Simulation summary

Compound  Space group  System  Functional  Calculated lowest direct band-gap energy E_dir [eV]  experimental value
WMoO6  -  2D sheet  HSE06 hybrid DFT  3.489  -
LiAsSe2  C2/m  P-1 starting geometry  HSE06 hybrid DFT  0.286  LiAsSe2 (Cc): band gap = 1.11 eV (powder)
Ge3Si3N8  C2  +1% strain applied along the [100] axis  GGA-PBE  2.803  -
Mg5S3SeTe  R3m  -  GGA-PBE  1.236  -
ZnSiN2  R3m  -  r2SCAN meta-GGA  1.140  -
ZrSSe  P3m1  keeping the SnSSe lattice  HSE06 hybrid DFT  1.900  -
Mg4Se3Te  P3m1  +1.6% uniaxial strain along [1-100], other dimensions held  HSE06@PBE  2.404  -
Li2TaNbO6  R-3  (0001) biaxial strain, ε = +1.5%  HSE06@PBE  4.769  -